DFT results

Compound & Space group & System & Method & Result & measured \\
\hline
cubic diamond (C) & - & -1.5% uniaxial deformation along [110] & AIREBO (force field) & volume 5.5 Å³/atom & unstrained C (Fd-3m): volume = 5.67 Å³/atom (323 K, diffraction) \\
KLiAl2Si2 & P4mm & - & GGA-PBEsol & volume 22.5 Å³/atom & - \\
TaNbP2 & Pmm2 & +0.75% biaxial strain in the (010) plane & HSE12s & theoretical band gap 0.00 eV & - \\
CoPd$_{3}$Si$_{8}$ & Cmmm & - & r²SCAN & density of states within about 0.4 eV of the Fermi level 0.216 states/eV per atom & - \\